Computed values

[DFT-PBEsol] HfZr2PdNi3Sb4 [Pm, no. 6], (001) plane strained biaxially by +1.6%, remaining dimensions unchanged: electronic DOS in a window of about ±0.4 eV centered on the Fermi energy = 0.502 states/eV per atom, E_strain = 7.047 meV atom⁻¹, average in-plane normal stress (+ tensile, − compressive) = 3.685 GPa
[MACE-MPA-0 (machine-learned potential)] CsMg4PAs2 [P4/mmm, no. 123]: B0 = 21 GPa
[rev-vdW-DF2] AsH4Br [P4/nmm], on the lattice of PH4Br (remark: doubtful): harmonic average of the effective mass of holes over crystal directions = 1.036 m0
[DFT-PBEsol] Y6Ag4AlGa [C2/m, no. 12], biaxially strained by +1.6% in the (010) plane: electronic DOS in a window of about ±0.4 eV centered on the Fermi energy = 0.847 states/eV per atom, E_strain = 4.207 meV atom⁻¹, average in-plane normal stress (+ tensile, − compressive) = 1.741 GPa
[MACE-MPA-0 (machine-learned potential)] Co5PdGe3 [Amm2]: atomic volume = 12.7 Å^3/atom
[DFT-r2SCAN] Ti2P2O9 [P21/c], -0.8% uniaxial strain along [010]: E_strain = 0.216 meV atom⁻¹, longitudinal stress in uniaxial tension (+) or compression (−) = -0.555 GPa
[TM] MgCoO2 [P4/mmm, no. 123] (remark: not the ground state): net spin moment = 0.58 μ_B/atom
[DFT-HSE06] chalcopyrite cadmium silicon diphosphide, biaxially strained by -0.75% in the (001) plane: conduction-band effective mass = 0.33 m0
[WC] Mn3PbGe2 [P6/mmm]: calculated band gap = 0.00 eV
[r2SCAN+rVV10] Nb2Pd [P4/nmm, no. 129]: calculated band gap = 0.00 eV
[DFT-PBEsol] FePt2B [Pnma, no. 62], at the lattice parameters of FeCo2B: calculated band gap = 0.00 eV
[DFT-PBEsol] Cs3RbBr4 [Im-3m, no. 229]: conduction-band effective mass = 0.33 m0
[PET-OMat-S (machine-learned potential)] Hf6TiMnPd4 [I4mm], +1.5% shear strain between [110] and [001] (remark: not the ground state): E_strain = 0.773 meV atom⁻¹, shear stress τ = 0.897 GPa
[DFT (LDA)] Cd3Zn3SeTe5 [P3m1, no. 156]: atomic volume = 29.7 Å^3/atom
[r2SCAN+rVV10] Hf2Zr2SSe7 [P3m1, no. 156], biaxially strained by +3% in the (0001) plane: atomic volume = 26.2 Å^3/atom
[HISS] C4H6N2S2Sn [Pmmn, no. 59]: calculated minimum direct energy gap = 5.563 eV
[DFT-PBEsol] VCoSi [Pnma], +1% biaxial strain in the (010) plane: electronic DOS in a window of about ±0.4 eV centered on the Fermi energy = 0.746 states/eV per atom, E_strain = 2.150 meV atom⁻¹, average in-plane normal stress (+ tensile, − compressive) = 2.989 GPa
[rev-vdW-DF2] alpha-CO [P213], -3.6% uniaxial strain along [001]: E_onset (α = 10 μm⁻¹) = 5.785 eV, R(589 nm) = 3.375 %, RI at 589 nm = 1.450, optical constant k at λ = 589 nm = 0.000, RI at 193 nm = 1.610, optical constant k at λ = 193 nm = 0.335; vs lab value: CO (P213): refractive index = 1.3 (film, at 632.8 nm, 20 K, laser interferometry)
[DFT-PBEsol] Cd3HgSeTe3 [P3m1, no. 156]: lattice constant a = 4.525 angstrom, c-axis length = 14.80 angstrom, calculated density = 6.324 g/cc, average distance from each atom to its closest neighbor = 2.747 angstrom
[DFT-r2SCAN] Ru2RhNi2Pt5 [R-3m, no. 166]: calculated band gap = 0.00 eV
[DFT-r2SCAN] Ba3SiAlSn2 [Imm2], on the lattice of Ba3GaAlSn2: average distance from each atom to its closest neighbor = 3.050 angstrom, mean distance between the silicon site and the 3 closest atoms = 2.666 angstrom
[DFT-r2SCAN] SnPb3S2SeTe [I4mm]: formation energy = -0.53 eV/atom
[DFT-HSE06] MnAu5Al [P4/mmm, no. 123]: electronic DOS in a window of about ±0.4 eV centered on the Fermi energy = 0.257 states/eV per atom, highest spin magnetic moment among all atomic sites = 4.653 μ_B
[DFT-r2SCAN] Cd7Se5Te2 [R3m, no. 160]: conduction-band effective mass = 0.08 m0